DFT results

Q: What does HSE06@PBE give for LaOI (space group P4/nmm) (remark: doubtful)?
A: The calculated electronic band gap is 5.1 eV.
In experiments on LaOI (P4/nmm), the optical gap is 4.82 eV (powder, diffuse reflectance edge).

Q: What does GFN1-xTB (tight binding) give for Nb2Se3 (space group P21/m) (-2.4% uniaxial strain along [100])?
A: The calculated electronic band gap is 0.0 eV.
As measured, unstrained Nb2Se3 (P21/m) has a band gap of 0 eV (a metal, no gap).

Q: What does HSE03 give for a sheet of CuAlI4 (+1% biaxial strain in its plane)?
A: The calculated electronic band gap is 1.4 eV.

Task: estimate the LDA (VWN) result for Pd<sub>4</sub>Se (space group P-42<sub>1</sub>c) ((001) in-plane biaxial strain of -1%).
Answer: calculated electronic band gap 0.0 eV
In the lab, unstrained Pd4Se (P-421c) shows a band gap of 0 eV (a metal, no gap).

Q: What does PBE give for GeO<sub>7</sub>Sc<sub>2</sub>Si (space group Cm) (+3% shear, axes [010] and [001])?
A: The calculated electronic band gap is 4.3 eV.

Q: What does PBEsol give for AlGaSb<sub>2</sub> (space group Cm) (ε_[100] = +1.2%, uniaxial)?
A: The calculated electronic band gap is 0.6 eV.

Q: What does r2SCAN give for GePt<sub>6</sub>Si<sub>2</sub> (space group P-6) ((0001) in-plane biaxial strain of +3%)?
A: The calculated electronic band gap is 0.0 eV.

Q: What does HSEsol give for Hf<sub>3</sub>N<sub>8</sub>Si<sub>3</sub> (space group P-6)?
A: The calculated electronic band gap is 3.4 eV.

Q: What does TPSS give for N<sub>5</sub>Ta<sub>2</sub>W<sub>3</sub> (space group P-6m2) ((0001) in-plane biaxial strain of +0.8%)?
A: The calculated electronic band gap is 0.0 eV.

Q: What does PBE give for V12AlSn3 (space group Pmmm)?
A: The calculated electronic band gap is 0.0 eV.

Task: estimate the LDA result for GeSi5N8 (space group Pm) (-4.5% biaxial strain in the (001) plane).
Answer: calculated electronic band gap 3.8 eV

Q: What does PW91 give for Ag<sub>2</sub>NbO<sub>6</sub>Ta (space group R-3)?
A: The calculated electronic band gap is 1.4 eV.

Task: estimate the HSE06@PBE result for Al<sub>2</sub>GaP<sub>3</sub> (space group Imm2) (at the lattice parameters of GaAl<sub>2</sub>As<sub>3</sub>).
Answer: calculated electronic band gap 2.5 eV

Task: estimate the LDA result for CoRu (space group R-3m) (remark: not the ground state).
Answer: calculated electronic band gap 0.0 eV

Task: estimate the GFN1-xTB (tight binding) result for HfN<sub>4</sub>Si<sub>2</sub> (space group P2<sub>1</sub>/m).
Answer: calculated electronic band gap 1.4 eV

Task: estimate the PBEsol result for Ta2NbN3 (space group P-62m) (+4.5% shear strain between [1-100] and [11-20]).
Answer: calculated electronic band gap 0.0 eV

Task: estimate the PBE0 result for HfSiO4 (space group F-43m).
Answer: calculated electronic band gap 7.1 eV
When HfSiO4 (amorphous) is measured, the band gap is 6.0 eV.

Q: What does MS2 give for NiAs-type AsTi (under biaxial strain of +1.6% in the (0001) plane, other dimensions fixed)?
A: The calculated electronic band gap is 0.0 eV.

Task: estimate the r2SCAN result for a free-standing 2D crystal of PtSe<sub>2</sub> (at the lattice parameters of PtS<sub>2</sub>).
Answer: calculated electronic band gap 1.2 eV

Q: What does vdW-DF give for MoS<sub>4</sub>Zr (space group P-6m2)?
A: The calculated electronic band gap is 0.0 eV.

Q: What does PBE give for HfO<sub>8</sub>TiZr<sub>2</sub> (space group C222)?
A: The calculated electronic band gap is 3.0 eV.

Q: What does HSE06@PBE give for CsCl-type IRb (space group Pm-3m)?
A: The calculated electronic band gap is 4.2 eV.
In the lab, IRb (rock salt, Fm-3m) shows a band gap of 6.3 eV (mostly low-temperature values).

Q: What does r2SCAN give for titanite-type MnO<sub>5</sub>Si<sub>2</sub> (ferromagnetic)?
A: The calculated electronic band gap is 3.0 eV.

Task: estimate the BLYP result for Cd<sub>4</sub>S<sub>2</sub>SeTe (space group P3m1).
Answer: calculated electronic band gap 0.0 eV